{"formula": "Ta₂WZrSi₄ (tantalum tungsten zirconium silicide)", "sg": "Pmm2, No. 25", "xc": "r²SCAN", "volume [Å³/atom]": 16.2}
{"formula": "HfZrTiN₃ (hafnium zirconium titanium nitride)", "sg": "P-3m1, No. 164", "case": "P-3m1 chemical order, 33% hetero-pairs", "xc": "GGA-PBEsol", "volume [Å³/atom]": 10.8}
{"formula": "VBr3", "case": "sheet", "xc": "GGA-PBE", "maximum site-projected spin moment [Bohr magnetons]": 1.822}
{"formula": "CdMnSeTe", "sg": "Cm", "case": "-0.75% uniaxial strain along [100]", "xc": "SevenNet-l3i5 (machine-learned potential)", "volume [Å³/atom]": 30.6}
{"formula": "CoNi₃Si₈ (cobalt nickel silicide)", "sg": "Pmmm, No. 47", "xc": "GGA-PBEsol", "volume [Å³/atom]": 12.8}
{"formula": "GaSb", "sg": "P63/mmc", "xc": "PET-OMat-S (machine-learned potential)", "K0 [GPa]": 55, "lab value": "GaSb (zincblende, F-43m): bulk modulus = 56 GPa"}
{"formula": "Ge2Sn2S2TeSe", "sg": "Pmm2", "xc": "MACE-MPA-0 (machine-learned potential)", "heat of formation [eV atom⁻¹]": -0.25}
{"formula": "Fe₂PBi", "sg": "P-6m2, No. 187", "xc": "GGA-PBEsol", "density of states N(E) averaged over approximately EF ± 0.2 eV [states/eV per atom]": 1.262, "Fermi velocity averaged over the Fermi surface [10⁵ m/s]": 1.960, "spin polarization near the Fermi level [%]": -67.75, "maximum site-projected spin moment [Bohr magnetons]": 1.160}
{"formula": "tetragonal zirconia", "case": "-1.2% isotropic strain within the (001) plane", "xc": "CHGNet 0.3.0 (machine-learned potential)", "lowest q = 0 optical phonon frequency ν_opt (minus sign if imaginary) [cm^-1]": 63.34}
{"formula": "CuInCl4", "sg": "R-3m", "xc": "GGA-PBEsol", "remark": "doubtful", "cell parameter along the c axis [Å]": 16.69}
{"formula": "zinc silicon nitride (ZnSiN₂)", "sg": "R-3m, No. 166", "xc": "GGA-PBEsol", "average electron effective mass [m₀]": 0.43}
{"formula": "La-Au compound LaAu", "sg": "Cmcm, No. 63", "case": "-1% isotropic strain within the (001) plane", "xc": "r²SCAN", "volume [Å³/atom]": 27.5}
{"formula": "ordered AlP₀.₅Sb₀.₅", "sg": "R3m, No. 160", "xc": "GW (G0W0 from PBE)", "calculated min. direct gap [eV]": 1.198}
{"formula": "ordered Ga₀.₅Al₀.₅", "sg": "R-3m, No. 166", "case": "-3% isotropic strain within the (0001) plane", "xc": "GGA-PBEsol", "remark": "doubtful: the k-mesh, or the interpolation on it, may be too coarse", "lowest q = 0 optical phonon frequency ν_opt (minus sign if imaginary) [cm^-1]": 68.13}
{"formula": "Ge₂ZrTiO₆", "sg": "Fm-3m, No. 225", "xc": "GGA-PBEsol", "density [g/cm^3]": 5.077, "avg. NN distance rNN [Å]": 2.108, "unit-cell parameter a [Å]": 7.925, "average distance from the Ge site to its 12 nearest neighbors [Å]": 2.802}
{"formula": "Mg₂TiSiO₆", "sg": "R-3, No. 148", "case": "R-3 chemical order, 0% hetero-pairs", "xc": "mBJ", "calculated band gap [eV]": 4.62}
{"formula": "SnHfS₂Te₂", "sg": "Pm, No. 6", "xc": "PBE+D3(BJ)", "density of states N(E) averaged over approximately EF ± 0.2 eV [states/eV per atom]": 0.274}
{"formula": "Ba₂TiRuO₆ (barium titanium ruthenium oxide)", "sg": "Amm2, No. 38", "case": "+1.5% isotropic strain within the (001) plane", "xc": "GGA-PBE", "maximum first-shell Ba–neighbour separation r_max [Å]": 2.905, "perpendicular strain ε⊥ along the (001) normal [%]": -0.817}
{"formula": "PbI2", "case": "sheet", "xc": "GGA-PBEsol", "unit-cell parameter a [Å]": 4.538, "avg. NN distance rNN [Å]": 3.214, "thickness between the outermost atoms [Å]": 3.724, "shortest bond length from Pb to its first coordination sphere [Å]": 3.214, "maximum first-shell Pb–neighbour separation r_max [Å]": 3.214}
{"formula": "YbSi", "sg": "Cmcm", "case": "+1.6% uniaxial strain along [100]", "xc": "GGA-PBEsol", "lowest q = 0 optical phonon frequency ν_opt (minus sign if imaginary) [cm^-1]": 82.14}
{"formula": "wurtzite CdTe", "sg": "P63mc", "case": "-0.8% biaxial strain in the (0001) plane", "xc": "GGA-PBEsol", "calculated band gap [eV]": 0.71, "lab value": "CdTe (P63mc): band gap = 1.47 eV (film, UV-Vis absorption)"}
{"formula": "YZnPO", "sg": "R-3m", "case": "+1.6% biaxial strain in the (10-10) plane", "xc": "GGA-PBEsol", "perpendicular strain ε⊥ along the (10-10) normal [%]": -1.060}
{"formula": "LaBN₂", "sg": "P-1, No. 2", "xc": "GGA-PBEsol", "maximum first-shell La–neighbour separation r_max [Å]": 3.024}
{"formula": "BaMg2P2", "sg": "P-3m1", "case": "+0.75% biaxial strain in the (0001) plane", "xc": "GGA-PBEsol", "volume [Å³/atom]": 24.7}
{"formula": "Na₃ScCl₆ (sodium scandium chloride)", "sg": "P2₁/c, No. 14", "case": "-2.4% biaxial strain parallel to (001), zero out-of-plane strain", "xc": "GGA-PBE", "εs": 10.8}
{"formula": "CSi₂O₆", "sg": "C222, No. 21", "xc": "MACE-MPA-0 (machine-learned potential)", "remark": "without LO-TO splitting", "ω_max(Γ) [cm^-1]": 1206}
{"formula": "SnSi4C5", "sg": "R3m", "case": "+3.6% biaxial strain in the (11-20) plane", "xc": "GGA-PBEsol", "unit-cell parameter a [Å]": 3.251, "cell parameter along the c axis [Å]": 40.62, "density [g/cm^3]": 3.995, "avg. NN distance rNN [Å]": 1.950, "shortest bond length from Si to its first coordination sphere [Å]": 1.900, "maximum first-shell Si–neighbour separation r_max [Å]": 1.998}
{"formula": "Co₃Cu₃Sb₂ (cobalt copper antimonide)", "sg": "P4mm, No. 99", "xc": "GGA-PBEsol", "density [g/cm^3]": 9.688, "avg. NN distance rNN [Å]": 2.595, "unit-cell parameter a [Å]": 3.740, "cell parameter along the c axis [Å]": 7.487, "average distance from the Cu site to its 12 nearest neighbors [Å]": 2.671}
{"formula": "Ag₂In₂TeSe₃", "sg": "Fmm2, No. 42", "xc": "r²SCAN", "K0 [GPa]": 48}
{"formula": "Sr₂GeReO₆", "sg": "P-3m1, No. 164", "xc": "GGA-PBEsol", "remark": "not the ground state", "volume [Å³/atom]": 13.5}
{"formula": "Zn3In2GeO8", "sg": "Cm", "xc": "mBJ", "remark": "doubtful", "harmonic mean of the directional hole effective masses [m₀]": 1.785}
{"formula": "Ru-Co-Ni compound Ru₃Co₂Ni", "sg": "P-3m1, No. 164", "xc": "GGA-PBEsol", "volume [Å³/atom]": 12.0}